crystal, space group, system, method, remark, computed direct band gap [eV], experiment
Ba₃Sb₂, P-3m1, -, DFT-PBEsol, doubtful: the gap is so narrow that the bands may be crossed or inverted, 0.418, -
CaZn4S5, I-4m2, -, HISS, -, 3.672, -
In₆ZnGeN₈, P-42m, in the Sc₆ZnGeN₈ lattice, DFT-HSE06, -, 0.909, -
MgAg2GeSe4, I-42m, -, evGW@r²SCAN, -, 1.477, -
elpasolite Cs₂NaInBr₆, -, -, MS-B86bl, -, 2.359, -
SrSb₂SnO₆, R3, "ε_[0001] = +4.5%, uniaxial", evGW@r²SCAN, -, 5.503, -
ordered Cd₀.₅Hg₀.₅O, R-3m, -, r²SCANh, -, 1.569, -
K2AcLaSe4, P2/m, -, DSH, -, 3.918, -
In₃Al₄P₃As₄, R3m, -, HSE12s, -, 1.705, -
ordered Mg₀.₅Hg₀.₂₅Zn₀.₂₅S, R3m, -, DFT-HSE06, -, 2.122, -
rutile GeO₂, P4₂/mnm, "ε_[110] = -1%, uniaxial", DFT-HSE06, -, 3.843, "unstrained GeO2 (rutile, P42/mnm): band gap = 4.68 eV (10 K, optical absorption)"
AlBN2, Pmn21, +1% biaxial strain in the (100) plane, DFT (LDA), -, 4.636, -
SnSi₂, I4₁/amd, biaxially strained by -0.75% in the (001) plane, r²SCANh, -, 0.717, -
LaPtI, P-3m1, biaxially strained by +0.75% in the (0001) plane, DFT (LDA), -, 1.156, -
NiAs-type MgSe, P6₃/mmc, -, PBE0, -, 4.095, "MgSe (zinc blende, F-43m): band gap = 4.05 eV (300 K)"
Hf₂GeS₄Se₂, Cm, "ε_[010] = -1%, uniaxial", r²SCAN+rVV10, -, 0.797, -
Ge, Pbam, -, DFT-HSE06, -, 0.947, -
orthorhombic GeTe, -, biaxially strained by +1% in the (001) plane, r²SCAN+rVV10, -, 0.527, -
ordered Cd₀.₇₅Mg₀.₂₅O, Pmmm, -, DFT-r2SCAN, -, 0.526, -
Ge2P2Te5, P-3m1, -, BEEF-vdW, -, 0.342, -
Ag₂ZnO₄, I4₁/a, in the Ag₂CdO₄ lattice, GW (G0W0 from r²SCAN), -, 1.858, -
Sr₆SnGeNF, F-43m, -, r²SCAN0, -, 1.145, -
KSnSb, R3m, -, DFT-HSE06, -, 0.809, -
ordered RbLiTe₀.₅Se₀.₅, Imma, -, r²SCAN+D4+SOC, -, 2.725, -